First-principles data

ScGe₂SbTe₅ (P3m1, trigonal) ((0001) plane strained biaxially by +1%) was studied in rev-vdW-DF2, where its cell parameter a equals 4.257 angstrom, its c equals 16.91 angstrom, its crystallographic density Dx equals 5.944 g/cc, its mean nearest-neighbour distance equals 2.940 angstrom, its shortest Sc–X distance (X in the first shell) equals 2.898 angstrom and its distance from Sc to its farthest first-shell neighbor equals 3.023 angstrom.

Within PET-OMat-S (machine-learned potential), Co3NiGeSi3 (R3) (-2% biaxial strain in the (0001) plane) is found to have an atomic volume of 11.1 Å3/atom.

Within PET-OMat-S (machine-learned potential), Zr₃Sn₃N₈ (R-3m, rhombohedral) is found to have a bulk modulus of 172 GPa.

Within DFT-PBEsol, Mg2ZnO3 (P-3m1) (+1% biaxial strain in the (0001) plane) is found to have a cell parameter a of 3.027 angstrom, a c of 7.269 angstrom, a crystallographic density Dx of 4.665 g/cc, a mean nearest-neighbour distance of 2.117 angstrom, a shortest Mg–X distance (X in the first shell) of 2.108 angstrom and a distance from Mg to its farthest first-shell neighbor of 2.125 angstrom.

Within r²SCAN+D4, demicheleite-(Br) (BiSBr) (Pnma) (+2% biaxial strain in the (010) plane) is found to have an atomic volume of 28.5 Å3/atom. Measurements on unstrained BiSBr (Pnma) find a volume of 26.00 Å³/atom (diffraction).

B2 TiRu (Pm-3m, cubic) (under an applied pressure of 10 GPa) was studied in DFT-r2SCAN, where its density of electronic states g(E) within roughly 0.2 eV on either side of the Fermi level equals 0.225 states/eV per atom and its average band velocity magnitude at EF equals 7.810 10⁵ m/s.

GeSi3 (Pmc21) (+4.5% shear strain between [001] and [100]) was studied in DFT-PBEsol (remark: without LO-TO splitting), where its highest phonon wavenumber at q = 0 (without LO–TO splitting) equals 488 1/cm. As measured, Si0.75Ge0.25 (diamond-type random alloy, Fd-3m) has a highest zone-centre phonon of 502 cm⁻¹ (film, 300 K, Raman scattering).

Within DFT (LDA), ordered In₀.₄Al₀.₆As (R3m, rhombohedral) ((0001) plane strained biaxially by +1%) is found to have a hole effective mass mh* harmonically averaged over directions of 0.124 m_0, an energy relative to the unstrained structure of 2.037 meV atom⁻¹ and a mean in-plane stress σ∥ (positive = tensile) of 1.400 GPa.